Within r²SCAN, SrCuVO₄(OH) in P2₁2₁2₁ is found to have a volume of 11.9 Å³/atom.

GaRh₂Se₄ in Fd3̄m was studied in r²SCAN, where its volume equals 21.2 Å³/atom.

TaMo₃Ga₂C₂ in P3m1 was studied in r²SCAN, where its volume equals 13.5 Å³/atom.

Na₃Y₃MoO₈ in C2/m was studied in r2SCAN+U, where its volume equals 14.1 Å³/atom.

Within r²SCAN, VNiGe in P6₃/mmc is found to have a volume of 12.8 Å³/atom.

Within r2SCAN+U, MgV₂O₂F₆ in C2 is found to have a volume of 12.7 Å³/atom.

Within r²SCAN, Hf₂Zr₄Al₃N₃ in C2/c is found to have a volume of 16.1 Å³/atom.

CoSc₇I₁₂ in R3̄ was studied in r2SCAN+rVV10, where its volume equals 32.4 Å³/atom.

C₁₇H₁₄O₂ in Cc was studied in r2SCAN+rVV10, where its volume equals 9.2 Å³/atom.

Experimentally, CsCeCdSe3 (Cmcm) has a volume of 32.91 Å³/atom (153 K, diffraction). Within r2SCAN+rVV10, CsCeCdSe3 in Cmcm is found to have a volume of 32.9 Å³/atom.

Within r²SCAN, Cs₄(HSeO₄)(HSO₄)₃ in P1 is found to have a volume of 16.8 Å³/atom.

HfTaCr₄ in F4̄3m was studied in r²SCAN, where its volume equals 14.1 Å³/atom.